[r²SCAN] SrYGa4 (I-4m2): volume per atom = 22.8 Å³/atom
[r²SCAN] SrNi2Si3 (Cmcm): volume per atom = 15.3 Å³/atom
[r²SCAN] TiMoN (P4/nmm): volume per atom = 11.8 Å³/atom
[r²SCAN] Y4Pt3Cu (Pm): volume per atom = 22.0 Å³/atom
[r²SCAN] Pr3Tl (Pm-3m): volume per atom = 31.8 Å³/atom; vs observed: volume 31.44 Å³/atom (diffraction)
[r²SCAN] Sc2ZrNiCu2In3 (Amm2): volume per atom = 18.1 Å³/atom
[r²SCAN] ScHfZn6 (Amm2): volume per atom = 15.9 Å³/atom
[r²SCAN] CrPt6Cu5 (Immm): volume per atom = 13.6 Å³/atom
[r²SCAN] Hf2Ni3Au (P4mm): volume per atom = 15.0 Å³/atom
[r²SCAN] Cr3FeAs4 (P2/m): volume per atom = 16.6 Å³/atom
[r²SCAN] Pt3Cu7 (C2/m): volume per atom = 12.7 Å³/atom
[r²SCAN] V5Mo2 (C2/m): volume per atom = 13.9 Å³/atom
[r²SCAN] Ni2Pd6Au (C2/m): volume per atom = 14.5 Å³/atom
[r²SCAN] Ca3IrC4 (C2/m): volume per atom = 16.1 Å³/atom
[r²SCAN] PdAg4Au4 (I4/mmm): volume per atom = 17.1 Å³/atom
[r²SCAN] Ba2RhAg (Amm2): volume per atom = 31.7 Å³/atom